First-principles data

RuFe3Si4 in R3, +1% (0001) biaxial strain
functional: HSE06
remark: doubtful: the step to a band edge, which was taken from another method's bands, may not hold here
theoretical smallest direct gap: 1.297 eV

HfSnS2Se2 in P3m1, +1.5% biaxial strain in the (0001) plane
functional: PBE+D3(BJ)
theoretical smallest direct gap: 1.294 eV

GaAlAsSb in R3m, +0.5% [0001] uniaxial strain
functional: PBE+D3
theoretical smallest direct gap: 0.399 eV

magnesium scandium sulfide thiospinel
functional: PBE
theoretical smallest direct gap: 1.549 eV
expt.: band gap = 3.0 eV (powder, 300 K, optical)

cubic calcium titanium trioxide in Pm-3m, +1% (001) biaxial strain
functional: r2SCAN
theoretical smallest direct gap: 2.745 eV
expt.: unstrained CaTiO3 (orthorhombic perovskite, Pnma): smallest direct gap = 3.5 eV (Gamma-Gamma, approximate)

MgZnGe2O6 in R3, -2.4% uniaxial strain along [11-20], other dimensions held
functional: PBEsol
theoretical smallest direct gap: 3.200 eV

alpha-cristobalite SiO2 in P41212, +1.5% biaxial strain in the (001) plane
functional: LDA
theoretical smallest direct gap: 5.303 eV
expt.: unstrained SiO2 (P42/mnm): optical gap = 8.75 eV (single crystal, 290 K, optical absorption threshold)

Sb4GaVO10 in Cm, -2.4% biaxial strain in (001), no Poisson relaxation
functional: LDA
theoretical smallest direct gap: 1.994 eV

Mg3ZnS4 in Cmmm
functional: PBEsol
theoretical smallest direct gap: 1.402 eV

Cs2SrV4O12 in P4/mmm
functional: PBEsol0
theoretical smallest direct gap: 4.836 eV

Cs4GaNbBr12 in R-3m, ε = +1% along [1-100], all other strain components zero
functional: HSE06@PBE
theoretical smallest direct gap: 1.844 eV

4H-carborundum, initially P63mc, polymorph 1
functional: mBJ
theoretical smallest direct gap: 4.333 eV
expt.: SiC (3C, F-43m): smallest direct gap = 6.0 eV (298 K)

elpasolite Cs2LiLuCl6
functional: PBE
theoretical smallest direct gap: 5.324 eV

GaAlO3 in Cm
functional: HSE06@PBE
theoretical smallest direct gap: 4.877 eV
expt.: GaAlO3 (alloy, R-3c): band gap = 6.45 eV (film, XPS energy-loss onset)

Al3GaN4 in Pm-3m
functional: GW (G0W0@PBE)
theoretical smallest direct gap: 3.491 eV
expt.: Al3GaN4 (alloy, P63mc): band gap = 5.2 eV (film, doped, 295 K, photoluminescence)

LaBiAl2O6 in P4_2/mcm, -3% biaxial strain in (001), no Poisson relaxation
functional: r2SCAN+D3(BJ)
theoretical smallest direct gap: 3.584 eV

rh-diindium trioxide
functional: HSE06
theoretical smallest direct gap: 2.795 eV
expt.: In2O3 (Ia-3): optical gap = 3.75 eV (direct, undoped)

Al2PAs in P3m1
functional: PBEsol0
theoretical smallest direct gap: 3.564 eV

CsRbAgBiCl6 in F-43m
functional: HSE06
theoretical smallest direct gap: 3.835 eV

ZnS in P6222
functional: PBEsol
theoretical smallest direct gap: 1.703 eV
expt.: ZnS (zincblende, F-43m): band gap = 3.54 eV (300 K, direct)

Li2Nb2O3S3 in R3
functional: PBEsol
theoretical smallest direct gap: 1.018 eV

InScZnO4 in R3m, P = 8 GPa
functional: rev-vdW-DF2
theoretical smallest direct gap: 2.049 eV

Mg6ZnO7 in R-3m
functional: PBEsol+D3(BJ)
theoretical smallest direct gap: 3.232 eV

zinc telluride (ZnTe), -0.75% (001) biaxial strain
functional: HSE06
theoretical smallest direct gap: 1.987 eV
expt.: unstrained ZnTe (zincblende, F-43m): band gap = 2.28 eV (300 K)